{"formula": "HfZrCTe", "sg": "P-3m1", "case": "(11-20) surface, 5.2 Å film", "xc": "r2SCAN meta-GGA", "surface energy σ [J/m^2]": 1.7}
{"formula": "HfZrO3", "sg": "C2/m, No. 12", "xc": "r2SCAN meta-GGA", "average nearest-neighbor distance around O (CN = 4) [angstrom]": 2.187}
{"formula": "gamma-tungsten trioxide", "xc": "DFT (PBEsol)", "unit-cell parameter a [angstrom]": 7.622, "cell parameter along the b axis [angstrom]": 7.509, "unit cell dimension c [angstrom]": 10.78, "conventional-cell β [degrees]": 134.8, "experiment": "a = 7.297, b = 7.528, c = 7.68 Å (monoclinic, powder, P21/n setting, XRD Rietveld refinement, on the paper's own axes)"}
{"formula": "GaAl6As6Sb", "sg": "Cm, No. 8", "case": "neutral Vac(As) (site 3 of 6), supercell of 42 atoms", "xc": "DFT (PBEsol)", "remark": "doubtful", "net μ_spin per cell [Bohr magnetons]": 0.500, "max. atomic spin moment ms [Bohr magnetons]": 0.056}
{"formula": "kesterite copper zinc germanium sulfide", "sg": "I-4, No. 82", "case": "Ni(Cu) (site 2 of 2), 12.5% Ni substitution", "xc": "r2SCAN meta-GGA", "net μ_spin per cell [Bohr magnetons]": 1, "max. atomic spin moment ms [Bohr magnetons]": 0.844}
{"formula": "D03 Mg3Y", "xc": "TPSS", "electronic DOS in a window of about ±0.4 eV centered on the Fermi energy [states/eV per atom]": 0.467}
{"formula": "TaNb3N4", "sg": "Amm2", "case": "Mo substituting for Nb (site 2 of 3), 1 in 9", "xc": "GAM", "theoretical gap between the highest occupied and lowest unoccupied levels [eV]": 0.000}
{"formula": "V7Pt", "sg": "Im-3m, No. 229", "case": "Fe(Pt), site fraction 1/4", "xc": "DFT-LDA", "remark": "doubtful: the average over energy may be far from the value at the Fermi level itself, and can even change the other way", "electronic DOS in a window of about ±0.4 eV centered on the Fermi energy [states/eV per atom]": 1.190}
{"formula": "Ta6PtSn", "sg": "Pm-3, No. 200", "case": "neutral Sn(Pt), supercell size: 32 atoms, reference: pure elements", "xc": "HSE06 hybrid DFT", "remark": "doubtful: it includes the strain energy of another functional's geometry", "defect formation energy [eV]": 0.9}
{"formula": "Zr4NbAu3", "sg": "P4/mmm, No. 123", "xc": "r2SCAN meta-GGA", "unit-cell parameter a [angstrom]": 3.312, "unit cell dimension c [angstrom]": 14.55}
{"formula": "CuBC4N4 (copper(I) tetracyanoborate)", "sg": "P-43m, No. 215", "case": "Ga(Cu), site fraction 1/4", "xc": "TASK", "net μ_spin per cell [Bohr magnetons]": 1.998, "max. atomic spin moment ms [Bohr magnetons]": 0.165}
{"formula": "AlGe2Sb", "sg": "I-42d", "xc": "HSE06 hybrid DFT", "theoretical E_gap [eV]": 0.8}
{"formula": "CuCrS2 (copper chromium disulfide)", "sg": "R3m, No. 160", "case": "(11-20)-oriented surface, 6.9 Å thick layer", "xc": "DFT (PBEsol)", "mean distance to the closest neighbouring atom [angstrom]": 2.233, "film thickness measured between the outermost atomic centers [angstrom]": 5.460, "shortest interatomic contact [angstrom]": 2.181}
{"formula": "Ba2SbAs", "sg": "Cm, No. 8", "xc": "r2SCAN meta-GGA", "alloy formation enthalpy from the C2/m parent compounds BaSb and BaAs [meV atom⁻¹]": 23.68, "electronic DOS in a window of about ±0.4 eV centered on the Fermi energy [states/eV per atom]": 0.206}
{"formula": "Ba4AgIn", "sg": "P4/mmm, No. 123", "xc": "r2SCAN meta-GGA", "unit-cell parameter a [angstrom]": 4.205, "unit cell dimension c [angstrom]": 15.76, "density [g cm⁻³]": 4.601, "mean distance to the closest neighbouring atom [angstrom]": 3.579, "shortest interatomic contact [angstrom]": 3.542}
{"formula": "Rb2NaBi", "sg": "Cmcm, No. 63", "xc": "DFT (PBEsol)", "unit-cell parameter a [angstrom]": 5.791, "cell parameter along the b axis [angstrom]": 10.00, "unit cell dimension c [angstrom]": 11.72, "density [g cm⁻³]": 3.941, "mean distance to the closest neighbouring atom [angstrom]": 3.586, "average nearest-neighbor distance around Bi (CN = 3) [angstrom]": 3.339}
{"formula": "Ti4H3F5", "sg": "P-43m, No. 215", "xc": "SevenNet-0 (machine-learned potential)", "highest phonon frequency at q = 0 for the cell used in the calculation [1/cm]": 1282}
{"formula": "CoPd3", "sg": "R-3m", "xc": "DFT (PBEsol)", "magnetic moment [μB/atom]": 0.7, "experiment": "CoPd3 (phase not stated): saturation moment per atom = 0.84 μB"}
{"formula": "Ge3Si", "sg": "Pmm2, No. 25", "case": "As(Ge) (next to 4 Ge), site fraction 1/24", "xc": "HSE06 hybrid DFT", "theoretical largest energy gap near the Fermi level [eV]": 0.453, "theoretical gap between the highest occupied and lowest unoccupied levels [eV]": 0.000}
{"formula": "Heusler MnFe2Al", "case": "Pt(Al), 25% Pt substitution", "xc": "PBEsol+DMFT", "remark": "not the ground state", "maximum dynamically screened moment of a d shell in the paramagnetic state [Bohr magnetons]": 2.521, "maximum equal-time d-shell moment [Bohr magnetons]": 2.931}
{"formula": "Er2Sn2O7", "sg": "Fd-3m", "xc": "DFT (PBEsol)", "unit-cell parameter a [angstrom]": 10.35, "experiment": "a = 10.35 Å (pyrochlore)"}
{"formula": "ScTl2BiS4", "sg": "P2/m, No. 10", "case": "Pb(Bi), site fraction 1/4", "xc": "r2SCAN+SOC", "substitution energy E_sub [eV]": 0.2}
{"formula": "AuIn2", "sg": "Fm-3m, No. 225", "case": "Ru(In), 25% Ru substitution", "xc": "PBEsol+SOC", "electronic DOS in a window of about ±0.4 eV centered on the Fermi energy [states/eV per atom]": 0.719}
{"formula": "Fe5Co4Ge", "sg": "C2/m, No. 12", "xc": "DFT (PBEsol)", "remark": "doubtful: two programs disagree under PBEsol", "electronic DOS in a window of about ±0.2 eV centered on the Fermi energy [states/eV per atom]": 0.612}